Simulation summary

LiAg2H6 [P321], +3% biaxial strain in the (10-10) plane by DFT (PBEsol) → N(E) within ~0.2 eV of E_F 0.114 states/eV per atom, strain energy 3.729 meV atom⁻¹, mean in-plane normal stress in the tension-positive convention 2.485 GPa
PdPt2S3 [Cmc2_1] by PET-MAD-S 1.6 (machine-learned potential) → lowest zone-center optical phonon frequency (negative if imaginary) 38.79 cm^-1
MoN [P6_3/mmc], -2.4% biaxial strain parallel to (0001), zero out-of-plane strain by PET-OMAD-S (machine-learned potential) (remark: without LO-TO splitting) → highest-frequency Γ mode without LO–TO splitting 671 cm^-1
Be5Hf [P6/mmm], [1-100]–[0001] shear strain: +3% by DFT (LDA) → theoretical electronic band gap 0.00 eV
ordered PbZr0.5Ti0.5O3 [Pmm2] by SCAN (remark: doubtful) → m_e* 0.50 m_0
HfO2 [P4_2/nmc], under uniaxial strain of +2% in the [001] direction, other dimensions fixed by PET-OMat-S (machine-learned potential) → strain energy 3.569 meV atom⁻¹, tension-positive uniaxial stress 4.832 GPa
As [Pm-3m] by revPBE → mean atomic volume 20.9 Å3/atom [experiment: As (R-3m): volume 21.52 Å³/atom (299 K, diffraction)]
Mn2FeO3 [P2/m], -2.25% biaxial strain in the (001) plane by DFT (PBE) → net spin moment 2.17 μB per atom
ordered AlSe0.75S0.25 [P3m1], under uniaxial strain of +1% in the [11-20] direction, other dimensions fixed by PBE+D3(BJ) → strain energy 0.658 meV atom⁻¹, tension-positive uniaxial stress 0.943 GPa
Pb2BiPS6 [C2/m] by RPBE → mean atomic volume 24.7 Å3/atom
ordered TlGaS0.25Se1.75 [Pm], (001)-plane biaxial strain: +1% by vdW-DF-C09 → mean atomic volume 27.8 Å3/atom
BiSb3Se6 [R3m], [1-100]–[0001] shear strain: +0.75% by PBE+D3 → strain energy 0.101 meV atom⁻¹, tangential stress 0.158 GPa